## rhombohedral Al1 In1 O3 (#161)
LDA results
volume: 10.0 Å³ per atom

## tetragonal Cd2 Te3 Zn1 (#119), (100) face, 6.8 Å thin film
PBE+D3(BJ) results
remark: doubtful: it includes the strain energy of another functional's geometry
surface energy: 0.44 J/m²

## trigonal ordered Sc0.5Al0.5N (#156), (11-20) face, 6.7 Å thin film
PBEsol results
ionization potential: 4.44 eV

## triclinic ordered In0.75Ga0.25P (#1), neutral indium-on-gallium antisite, supercell size: 32 atoms
PBEsol results
mean outward shift of the defect site's first shell of neighbours: 0.144 Å
largest shift of a host atom: 0.148 Å

## BeCo2Si (Fm-3m), (110) surface, 7.5 Å film
PBEsol results
mean distance to the nearest neighbour: 2.267 Å
distance between the film's outermost nuclei: 5.783 Å
shortest distance between two atoms: 2.238 Å

## HfO2 (P42/nmc), (100) surface, 10.8 Å film
LDA results
theoretical smallest direct gap: 3.755 eV
measured: bulk HfO2 (monoclinic, P21/c): smallest direct gap = 5.61 eV (powder, 300 K, diffuse reflectance)

## α-cristobalite silica, (100) face, 5.0 Å thin film
PBE+D3(BJ) results
remark: doubtful: it includes the strain energy of another functional's geometry
surface energy: 0.77 J/m²
measured: SiO2 (amorphous): mean surface energy = 0.26 J/m² (siloxane (Si-O-Si) surface)

## cubic zirconium silicate (#216), (110) face, 8.8 Å thin film
HSE06@PBE results
theoretical smallest direct gap: 2.796 eV

## triclinic Al1 Ga2 In3 Sb6 (#1)
PET-OMAD-S (machine-learned potential) results
shear modulus (Hill average): 21.11 GPa
Young's modulus (Hill average): 54.71 GPa
highest zone-centre vibration of the computed cell: 289.7 cm⁻¹
energy of mixing from In2GaSb3 and Al2GaSb3 in the Cc structure: 2.628 meV/atom
Poisson's ratio (Hill average): 0.296
Vickers hardness (empirical estimate): 3.188 GPa

## TaMoS2Se2 (P-6m2), Nb substituting for Ta, 1 in 4
r²SCAN+rVV10 results
remark: doubtful: it includes the strain energy of another functional's geometry
substitution energy: -0.11 eV

## tetragonal lanthanum copper oxytelluride (#129), neutral copper vacancy defect, supercell size: 32 atoms
PBE results
mean outward shift of the defect site's first shell of neighbours: -0.037 Å
largest shift of a host atom: 0.064 Å

## Mg2ZnCd2O5 (Cm)
MACE-MPA-0 (machine-learned potential) results
shear modulus (Hill average): 32.01 GPa
Young's modulus (Hill average): 86.74 GPa
highest zone-centre vibration of the computed cell: 526.8 cm⁻¹
energy of mixing from Mg2Zn3O5 and Mg2Cd3O5 in the Cm structure: 4.942 meV/atom

## chalcopyrite copper aluminum disulfide, (110) face, 3.7 Å thin film
r²SCAN results
ionization potential: 6.06 eV

## Ba2ZrSnO6 (P4/mmm)
PBEsol results
volume: 14.3 Å³ per atom

## tetragonal platinum(II) sulfide
r²SCAN results
lattice constant a: 3.496 Å
lattice constant c: 6.111 Å
density: 10.10 g/cm³
mean distance to the nearest neighbour: 2.322 Å
mean distance from Pt to its 4 nearest neighbours: 2.322 Å
measured: a = 3.47, c = 6.12 Å (cooperite), density = 10.254 g/cm³ (cooperite, X-ray)

## rhombohedral Al1 Mg1 (#166), (10-10) face, 5.3 Å thin film
PBEsol results
surface energy: 0.82 J/m²

## rhombohedral La2 N1 P1 (#166), calcium-on-lanthanum substitution, substitution level 1/14
SevenNet-0 (machine-learned potential) results
substitution energy: 0.86 eV

## orthorhombic Hf1 N5 Ti1 Zr3 (#44)
PET-OMat-S (machine-learned potential) results
bulk modulus: 242 GPa

## C49 zirconium disilicide, (001) face, 5.5 Å thin film
r²SCAN results
remark: doubtful
density of states within about 0.2 eV of the Fermi level: 0.437 states/eV per atom

## monoclinic Mo1 Si6 W2 (#12), (100) face, 11.7 Å thin film
PBEsol results
density of states within about 0.2 eV of the Fermi level: 0.450 states/eV per atom

## Ge1 S4 Se4 Ti3, isolated sheet
PET-OMAD-S (machine-learned potential) results
remark: doubtful: the cell and its end members may not have kept one structure
energy of mixing from TiSSe and GeSSe as such sheets: 33.08 meV/atom

## tetragonal Pt1 Rh1 (#123), (110) face, 3.8 Å thin film
LDA results
remark: doubtful: it includes the strain energy of another functional's geometry
surface energy: 2.70 J/m²

## PtNi3, (111) film, about 8 Å thick, with Fe for the outermost Pt
PBEsol results
net moment: 0.93 μB per atom

## rhombohedral ordered In0.5Ga0.5Se (#160), isolated sheet, N = 3 layers
PBE0@PBE results
theoretical band gap: 1.89 eV